Task: estimate the HISS result for Lu2SiSe (R-3m, rhombohedral).
Answer: density of states within about 0.2 eV of the Fermi level 0.103 states/eV per atom, shear modulus (Hill average) 52.19 GPa, Young's modulus (Hill average) 126.0 GPa, elastic constant C11 135.0 GPa, elastic constant C12 36.68 GPa and elastic constant C13 41.32 GPa

Q: What does DFT (r2SCAN) give for Cu7S5SeTe (R3m, rhombohedral)?
A: The volume is 18.6 Å³ per atom.

Q: What does PET-OMat-S+D3(BJ) (machine-learned potential) give for Mo2SSe3 (P3m1, trigonal) (+3% biaxial strain in the (0001) plane)?
A: The volume is 20.0 Å³ per atom.

Task: estimate the SCAN0 result for C4H4GaI3N2 (P-1, triclinic).
Answer: theoretical smallest direct gap 4.286 eV

Task: estimate the OFR2 result for Ge7Si2C3 (Cm).
Answer: density of states within about 0.4 eV of the Fermi level 0.060 states/eV per atom

Q: What does DFT (PBEsol) give for L10 CuAu (P4/mmm, tetragonal)?
A: The density of states within about 0.2 eV of the Fermi level is 0.292 states/eV per atom.

Q: What does DFT (r2SCAN) give for Cs2La2TeSe3 (P3m1) (+2% biaxial strain in the (11-20) plane)?
A: The hole mass (harmonic mean over directions) is 0.769 m_e, the energy relative to the unstrained cell is 5.392 meV/atom and the mean in-plane stress, positive in tension is 1.151 GPa.

Task: estimate the DFT (r2SCAN) result for Sn3Ag5 (C2/m, monoclinic).
Answer: energy of formation 0.12 eV per atom

Q: What does r²SCANh give for PbCdMg2SeTe3 (Pm, monoclinic)?
A: The theoretical smallest direct gap is 2.502 eV.

Q: What does DFT (r2SCAN) give for AgNa2F3 (P-3m1, trigonal)?
A: The volume is 12.8 Å³ per atom.

Task: estimate the hybrid DFT (HSE06) result for Zn4AgBa5 (P4/mmm, tetragonal).
Answer: density of states within about 0.2 eV of the Fermi level 0.803 states/eV per atom, shear modulus (Hill average) 12.92 GPa, Young's modulus (Hill average) 31.97 GPa, elastic constant C11 34.64 GPa, elastic constant C12 12.33 GPa and elastic constant C13 14.15 GPa

Q: What does r²SCAN+rVV10 give for Si2H2Cl4 (P2_1/c, monoclinic) (at 6 GPa)?
A: The longest distance from Cl to its first shell of neighbours is 2.037 Å and the change in volume is -24.05 %.

Task: estimate the DFT (LDA) result for Au8Nb3Ta (Immm, orthorhombic).
Answer: theoretical band gap 0.00 eV

Task: estimate the hybrid DFT (HSE06) result for ZrLi2Rb2S4 (C222, orthorhombic).
Answer: energy of formation -1.51 eV per atom

Q: What does DFT (PBEsol) give for MoP2 (Cmc2_1, orthorhombic)?
A: The density of states within about 0.2 eV of the Fermi level is 0.166 states/eV per atom, the shear modulus (Hill average) is 135.9 GPa, the Young's modulus (Hill average) is 329.5 GPa, the energy relative to the C2/m structure is -17.77 meV/atom, the Poisson's ratio (Hill average) is 0.212 and the longitudinal speed of sound in a polycrystal is 7.818 km/s.

Q: What does DFT (r2SCAN) give for AlGaN2 (Cm, monoclinic) (-0.8% biaxial strain in the (001) plane)?
A: The longest distance from Al to its first shell of neighbours is 1.903 Å and the strain normal to the (001) plane is 0.573 %.

Q: What does DFT (r2SCAN) give for Rb2CdSiTe4 (I-42m)?
A: The bulk modulus is 18 GPa.

Q: What does DFT (r2SCAN) give for SnMnCu2S4 (Aem2, orthorhombic)?
A: The net moment is 0.60 μB per atom.
Experimentally, SnMnCu2S4 (I-42m) has a saturation moment per atom of 0.5875 μB (in a saturating field, 1.4 K, vibrating-sample magnetometry).

Q: What does PET-OMat-S (machine-learned potential) give for Cd3ZnSTe3 (R3m)?
A: The lowest optical phonon at the zone centre (negative if imaginary) is 24.60 cm⁻¹.

Task: estimate the MN12-SX result for CuZrP2 (P4/nmm) (at 6 GPa).
Answer: density of states within about 0.2 eV of the Fermi level 0.257 states/eV per atom

Task: estimate the MACE-MPA-0 (machine-learned potential) result for AuZr4AsO2 (P-6m2, hexagonal).
Answer: volume 16.8 Å³ per atom

Q: What does r²SCAN+D3(BJ) give for V2ZrHfSe8 (P2/m, monoclinic) (at 3 GPa)?
A: The net moment is 0.19 μB per atom.

Task: estimate the DFT (r2SCAN) result for vacancy-ordered double perovskite PtRb2Cl6 (+0.5% biaxial strain in the (001) plane).
Answer: energy relative to the unstrained cell 0.106 meV/atom and mean in-plane stress, positive in tension 0.120 GPa

Task: estimate the DFT (PBEsol) result for Cu3BaO4 (Cmmm, orthorhombic) (+0.75% uniaxial strain along [001]) (remark: doubtful).
Answer: largest spin moment on one atom 0.182 μB and energy relative to the unstrained cell 0.037 meV/atom

Task: estimate the DFT (r2SCAN) result for PtFe2Cr3 (P3m1, trigonal) (remark: doubtful).
Answer: volume 13.5 Å³ per atom

Task: estimate the DFT (PBEsol) result for NbCu2 (I4/mmm) (on the lattice of MoCu2).
Answer: density of states within about 0.2 eV of the Fermi level 0.600 states/eV per atom, mean Fermi velocity 6.209 10⁵ m/s, shear modulus (Hill average) 72.74 GPa, Young's modulus (Hill average) 197.0 GPa, elastic constant C11 349.2 GPa and elastic constant C12 151.8 GPa

Q: What does DFT (PBEsol) give for Al7Cu4Co (Cmm2, orthorhombic)?
A: The density of states within about 0.4 eV of the Fermi level is 0.407 states/eV per atom.

Q: What does r²SCAN+rVV10 give for SnSi3O6 (R3, rhombohedral)?
A: The shear modulus (Hill average) is 31.15 GPa, the Young's modulus (Hill average) is 80.52 GPa, the elastic constant C11 is 260.2 GPa, the elastic constant C12 is 88.78 GPa and the elastic constant C13 is 9.27 GPa.

Q: What does PBE0 give for SrTa2O6 (C2/m) (+1.5% biaxial strain in the (100) plane)?
A: The theoretical smallest direct gap is 6.431 eV.
When unstrained SrTa2O6 (orthorhombic, Pnma) is measured, the band gap is 4.4 eV.

Q: What does DFT (PBEsol) give for Ni2Co3Ru (Amm2, orthorhombic)?
A: The longitudinal speed of sound in a polycrystal is 6.361 km/s, the transverse speed of sound in a polycrystal is 3.410 km/s and the elastic Debye temperature is 510.9 K.

Q: What does DFT (r2SCAN) give for AlTlCu2Se4 (Aem2, orthorhombic)?
A: The volume is 23.7 Å³ per atom.

Q: What does rev-vdW-DF2 give for Ga4In2Te5Se (Cm, monoclinic)?
A: The hole mass (harmonic mean over directions) is 0.215 m_e.